Ti3Mn3SnGe2 (P-62m, #189) / r²SCAN / formation energy ΔEcp relative to the most competing phases: 42 meV/atom / total DOS at the Fermi energy: 0.31 per eV per atom
AgIrS2 (P21/m, #11) / r²SCAN / volume per atom: 19.6 A^3/atom
MnFeF5 (P21/c, #14), (10-4) face / r2SCAN+U / surface energy per unit area: 0.48 J/m^2
SnMoO5 (C2/c) / r2SCAN+rVV10 / volume per atom: 15.7 A^3/atom
Cu3ZrO4 (C2/c, #15) / r²SCAN / maximum local moment m_max: 0.61 μB / magnetization: 0.00 T / lowest energy among non-FM spin configurations, referenced to FM: -3 meV per magnetic atom
Zr4RuSi4 (C2/m, #12) / r²SCAN / volume per atom: 17.1 A^3/atom
FeRhSi (Pnma) / r²SCAN / calculated band gap Eg: 0.00 eV
iron phosphate (FePO4) (P-1, #2) / r2SCAN+U / volume per atom: 11.6 A^3/atom; vs experiment: FePO4 (P3121): volume 13.94 Å³/atom (diffraction)
CrTiN (P4/nmm, #129) / r²SCAN / maximum local moment m_max: 1.81 μB / magnetization: 0.00 T / abs(P(EF)): 0.00 % / lowest energy among non-FM spin configurations, referenced to FM: -181 meV per magnetic atom
BaMgSb2 (P-6m2) / r2SCAN+rVV10 / magnetic moment per atom: 0.00 μB/atom
Al4As2Se3 (Cc, #9) / r²SCAN / magnetic moment per atom: 0.00 μB/atom
Dy2PdGeO6 (C2/c) / r²SCAN / ΔEf: -2.65 eV/atom
PoTeSe (P213) / rev-vdW-DF2 / ΔEf: 0.15 eV/atom
FeMoO4 (P-1) / r2SCAN+U / maximum local moment m_max: 3.98 μB / magnetization: 0.00 T / lowest energy among non-FM spin configurations, referenced to FM: -61 meV per magnetic atom
GaSiSb (P-42m, #111) / r2SCAN+rVV10 / theoretical density: 4.79 g cm⁻³ / formation energy ΔEcp relative to the most competing phases: 65 meV/atom / cohesion energy: 3.62 eV/atom / total DOS at the Fermi energy: 0.03 per eV per atom
AgCu2PO4 (P4/n, #85) / r2SCAN+rVV10 / calculated band gap Eg: 0.28 eV